Simulation summary

Crystal; Space group; Case; Theory; Remark; Result; lab value
ZrV2W3Si3; Amm2; -; LAK; doubtful: it includes the strain energy of another functional's geometry; formation enthalpy -0.29 eV per atom; -
ordered Hf0.5Zr0.5Se2; P2/m; -; PBE+D3(BJ); -; volume 24.3 Å3/atom; -
Cd2SnO4; Pbam; -; PBEsol; -; "lattice constant a 5.589 angstrom; unit cell dimension b 9.953 angstrom; length of lattice vector c 3.207 angstrom; mass density 7.587 g/cm^3; mean NN distance 2.136 angstrom; average distance from Sn to its 6 nearest neighbors 2.097 angstrom"; a = 5.546, b = 9.888, c = 3.193 Å (diffraction, on the paper's own axes)
C3Nb2Ta; I4/mmm; Va_C⁰ defect (next to 5 Nb and 1 Ta), supercell size: 30 atoms, reference: pure elements; r2SCAN; -; formation enthalpy 0.53 eV; -
AuCuSn2; P3m1; -; SevenNet-0 (machine-learned potential); -; bulk modulus B0 75 GPa; -
monoclinic OTi; -; -; WC; -; mean density of states in a window of roughly ±0.2 eV centred on EF 0.392 states/eV per atom; -
Cs2PdPt2S4; C2/m; -; optB88-vdW; -; conduction-band effective mass 1.64 m₀; -
monoclinic Cr3Se4; C2/m; (001) surface plane, 11.4 Å thick; PBE; -; total magnetic moment per atom 1.43 μB/atom; -
MoSTe; R3m; sheet, 1 layer; LDA; doubtful; ionization potential 6.16 eV; -
CuMn; R-3m; (11-20) surface plane, 6.4 Å thick; PBE; not the ground state; specific surface energy 1.55 J m-2; -
InGa2N3; Cm; (010) surface, 15.0 Å film; PBE; -; specific surface energy 1.40 J m-2; -
CrF2; P21/c; (010) surface plane, 6.9 Å thick; PET-OMat-S (machine-learned potential); -; specific surface energy 0.75 J m-2; -
Co4Cu5Ni2Pt; Pmm2; -; r2SCAN; doubtful: it includes the strain energy of another functional's geometry; mixing energy relative to Co4Ni3Cu5 and Co4Pt3Cu5 in the Pmm2 structure -2.552 meV per atom; -
Co3O6Pd2Pt; C2/m; (100) surface plane, 14.7 Å thick; PBE; -; electron work function 4.64 eV; -
L11 PtAg; R-3m; (10-10) surface, 4.1 Å film; PBE; -; specific surface energy 1.36 J m-2; -
CoSi4W; P4/mmm; W_i⁰ defect, calculated in a cell of 24 atoms; WC; -; mean density of states in a window of roughly ±0.4 eV centred on EF 0.374 states/eV per atom; -